Computed values

With DFT-PBE, we obtain for ordered MgS0.5Se0.375Te0.125 (P3m1, No. 156) (+0.75% biaxial strain in the (0001) plane) an atomic volume of 26 Å³ per atom.
With rigid-ion Morse (force field), we obtain for ScLiBa2O4 (P4/mmm, No. 123) (-1% biaxial strain in the (001) plane) an atomic volume of 18 Å³ per atom.
With CHGNet 0.3.0 (machine-learned potential), we obtain for anatase titanium dioxide an atomic volume of 12 Å³ per atom. As measured, it has a volume of 11.17 Å³/atom (diffraction).
Calculations on Nb2BiCsO7 (P4/mmm, No. 123) with DFT-PBE yield an atomic volume of 16 Å³ per atom.